DFT results

formula & symmetry & expt. & functional & remark & result \\
\hline
MgCs2ClI3 & Immm & - & BEEF-vdW & - & calculated band gap 3.06 eV \\
GaHgTiMg & Pmmm & - & PET-OMat-S (machine-learned potential) & - & lowest q = 0 optical phonon frequency ν_opt (minus sign if imaginary) 81.47 cm⁻¹ \\
wurtzite zinc sulphide & - & ZnS (F-43m): highest zone-centre phonon 276.9 cm⁻¹ (inelastic neutron scattering at room temperature) & r2SCAN meta-GGA & without LO-TO splitting & highest-frequency Γ mode without LO–TO splitting 343 cm⁻¹ \\
WTa3Si2C6 & P3m1 & - & BEEF-vdW & - & average volume per atom 12.8 A^3/atom \\